Calculated properties

| formula | symmetry | system | method | remark | result | measured |
|---|---|---|---|---|---|---|
| orthorhombic B2GaN3 | Imm2, #44 | (100) surface, 4.1 Å film | HSE06@PBE | - | ionization potential (IP) 6.55 eV | - |
| SnGe3C4 | - | sheet | HSE06 hybrid DFT | doubtful: it includes the strain energy of another functional's geometry | E_mix (reference: GeC and SnC sheets of the same type) 43.00 meV/atom | - |
| B2NP | - | freestanding sheet | DFT (PBE) | - | electron affinity χ 3.17 eV | - |
| w-BN | P63mc, #186 | (11-20) surface, 3.8 Å film | HSE06@PBE | - | computed band gap 3.56 eV | bulk BN (phase not stated): band gap = 6.4 eV (300 K, indirect) |
| orthorhombic CdHg2Te5Zn2 | Imm2, #44 | (010) surface, 4.5 Å film | DFT (PBEsol) | - | ionization potential (IP) 5.07 eV | - |
| monoclinic O6Si2SnZn | C2/c, #15 | (001) surface, 7.7 Å film | PBE0@PBE | - | electron affinity χ 2.60 eV | - |
| Ge5C3 | P-43m | - | DFT-LDA | - | ΔE_f 0.61 eV per atom | - |
| PtS | P42/mmc | - | PET-OMat-S (machine-learned potential) | - | V/N 19.0 Å³ per atom | volume = 18.36 Å³/atom (diffraction) |
| AgCu2Sn | Pmmn | (100) surface, 8.8 Å film | DFT (PBE) | doubtful | average DOS within approximately ±0.2 eV of the Fermi level 0.254 states/eV per atom | - |
| monoclinic BaCINS | P21/m, #11 | - | revPBE | - | harmonic mean of the directional hole effective masses 0.956 m_e | - |
| trigonal C2GaV | P3m1, #156 | - | SevenNet-l3i5 (machine-learned potential) | - | elastic constant C11 274.7 GPa; elastic constant C12 222.2 GPa; elastic constant C13 104.1 GPa; elastic constant C33 126.0 GPa; elastic constant C44 29.55 GPa | - |
| Mo4S3SeTe4 | - | freestanding sheet | DFT (PBEsol) | - | unit cell dimension a 6.659 Å; separation of the outermost nuclei along the surface normal 3.531 Å | - |
| rhombohedral GaLaO3 | R-3c, #167 | Zn atom occupying a Ga lattice site (Zn_Ga), 1 in 6 | DFT (PBE) | - | substitution energy 2.77 eV | - |
| HfZrS4 | - | sheet | DFT (PBEsol) | - | electron affinity χ 5.32 eV | - |
| tetragonal GeLi | I41/a, #88 | (110) surface, 7.0 Å film | DFT (PBE) | - | specific surface energy 0.49 J/m2 | - |
| ordered Bi2S1.5Te1.5 | - | As atom occupying a S lattice site (As_S) (3-fold site) in a sheet, 1 in 6 | DFT (PBE) | doubtful | total magnetic moment per cell 0.971 Bohr magnetons | - |
| rhombohedral CHf2N4Zr3 | R-3m, #166 | Ta atom occupying a Zr lattice site (Ta_Zr) (site 1 of 2), 16.7% Ta | r2SCAN meta-GGA | - | average DOS within approximately ±0.4 eV of the Fermi level 0.290 states/eV per atom | - |
| monoclinic ordered WS0.25Se1.75 | Cm, #8 | freestanding sheet, 1 layer | rev-vdW-DF2 | - | effective mass of electrons 0.47 m_e | - |
| InBP2 | P3m1 | (11-20) surface, 3.6 Å film | DFT (PBE) | - | ionization potential (IP) 5.26 eV | - |
| cubic IrSi | P213, #198 | (001) surface, 4.7 Å film | DFT (PBEsol) | - | electron affinity χ 4.84 eV | - |
| orthorhombic Al4TaTi | Amm2, #38 | - | DFT (PBE) | - | ΔE_f -0.34 eV per atom | - |
| monoclinic K6O7Si2 | P21/c, #14 | neutral H interstitial (H_i), 30-atom cell | HSE06+D3(BJ)-ATM | - | computed widest gap in the density of states around E_F 3.822 eV; computed HOMO-LUMO gap 0.895 eV; total magnetic moment per cell 1 Bohr magnetons; maximum site-projected spin moment 0.073 Bohr magnetons | - |
| trigonal ordered GaSe0.75S0.25 | P3m1, #156 | Si atom occupying a Ga lattice site (Si_Ga) (site 3 of 4), 25% Si | rev-vdW-DF2 | doubtful | total magnetic moment per cell 0.171 Bohr magnetons; maximum site-projected spin moment 0.030 Bohr magnetons | - |
| fcc Ni | - | - | LDA (VWN) | - | net spin moment 0.61 μ_B/atom | saturation moment per atom = 0.604 μB (fcc) |
| bcc Ta | - | (001) surface, 8.2 Å film | DFT (PBEsol) | - | average DOS within approximately ±0.2 eV of the Fermi level 0.794 states/eV per atom | - |
| cubic MgS8Y4Zn | F-43m, #216 | - | DFT (PBEsol) | - | V/N 23.5 Å³ per atom | - |
| triclinic CHf2N | P-1, #2 | - | DFT (PBE) | - | average DOS within approximately ±0.4 eV of the Fermi level 0.226 states/eV per atom | - |
| rutile HfO2 | P42/mnm | (110) surface, 6.8 Å film | DFT-LDA | - | mean nearest-neighbour distance 1.968 Å; film thickness t from the outermost nuclear positions 6.269 Å; shortest nearest-neighbor distance 1.898 Å | - |
| monoclinic ordered CdSe0.25Te0.75 | Cm, #8 | (010) surface, 11.5 Å film | MACE-MPA-0 (machine-learned potential) | - | specific surface energy 0.15 J/m2 | - |
| InSbSe2Te | - | Sn atom occupying a Sb lattice site (Sn_Sb) in a sheet, 14.3% Sn | DFT (PBEsol) | doubtful | total magnetic moment per cell 0.394 Bohr magnetons; maximum site-projected spin moment 0.035 Bohr magnetons | - |
| rhombohedral ordered Ga0.6Al0.4Sb | R3m, #160 | (11-20) surface, 8.8 Å film | DFT (PBE) | - | electron affinity χ 3.95 eV | - |
| rhombohedral CIn2O | R3m, #160 | (11-20) surface, 9.2 Å film | SevenNet-l3i5 (machine-learned potential) | - | specific surface energy 0.99 J/m2 | - |